Computed values

V2IrTe6 (space group C2/m, no. 12)
functional: PBEsol
remark: without LO-TO splitting
highest phonon wavenumber at q = 0 (without LO–TO splitting): 264 cm^-1

(10-10) Mn2ZnC surface (space group P63/mmc, no. 194), 9.7 Å thick film
functional: r2SCAN
mean distance to the closest neighbouring atom: 2.124 Å
geometric slab thickness excluding atomic radii: 8.972 Å
shortest interatomic contact: 1.951 Å

HgZn2S2Te (space group Imm2, no. 44)
functional: PBEsol
heat of formation: -0.48 eV/atom

Zr2NiSi3 (space group Fmmm, no. 69), neutral nickel antisite on the silicon site (Ni_Si) (site 2 of 2), pure-element reservoirs, 24-atom supercell
functional: PET-OMat-S (machine-learned potential)
E_form: 0.02 eV

PtTa2Se6, substitutional tin impurity at the tantalum site (Sn_Ta) in a sheet, 1 of 6 replaced
functional: r2SCAN-L
remark: doubtful
ΔE_sub: 3.03 eV

(110) Zr5Fe4Co surface (space group P4/mmm, no. 123), 6.6 Å thick film
functional: r2SCAN+rVV10
remark: doubtful
density of states within about 0.2 eV of the Fermi energy: 0.933 states/eV per atom
spin polarisation near the Fermi level: -40.83 %

Ba2SrCaO4 (space group P4/mmm, no. 123)
functional: rSCAN
average electron effective mass: 0.53 mₑ

NbV2C2 (space group R-3m, no. 166), neutral vanadium monovacancy (v_V), pure-element reservoirs, 35-atom supercell
functional: r2SCAN
E_form: 4.05 eV

SrCaNi4Sn2 (space group P-6m2), Zn substituting for Sn, 12.5% Zn
functional: PBEsol
density of states within about 0.4 eV of the Fermi energy: 0.658 states/eV per atom

(110) Cs3CoH6 surface (space group Fm-3m, no. 225), 12.4 Å thick film
functional: PBEsol
ionization energy: 2.33 eV

chalcopyrite zinc germanium arsenide
functional: vdW-DF3-opt2
mean atomic volume: 22.9 Å³/atom
experiment: volume = 22.40 Å³/atom (diffraction)

(100) Ag3Cu surface (space group P4/nmm, no. 129), 7.1 Å thick film
functional: LDA
remark: doubtful: it includes the strain energy of another functional's geometry
γ_surf: 1.69 J/m2

MnFePt6Ni (space group Fmm2, no. 42)
functional: HSE06
density of states within about 0.4 eV of the Fermi energy: 0.332 states/eV per atom
spin polarisation near the Fermi level: -12.29 %
largest atomic spin magnetic moment: 4.159 Bohr magnetons

BaSr2S3 (space group P-3m1, no. 164), neutral barium monovacancy (V_Ba), pure-element reservoirs, 24-atom supercell
functional: LDA
remark: doubtful: it includes the strain energy of another functional's geometry
E_form: 7.57 eV

Pt2NiSi4 (space group R-3m, no. 166)
functional: vdW-DF-cx
density of states within about 0.2 eV of the Fermi energy: 0.348 states/eV per atom

CaNi4AsP2 (space group P4/mmm, no. 123)
functional: PBEsol+DMFT
max. long-lived d moment (PM state): 0.077 Bohr magnetons
instantaneous d-shell moment (maximum over sites): 0.979 Bohr magnetons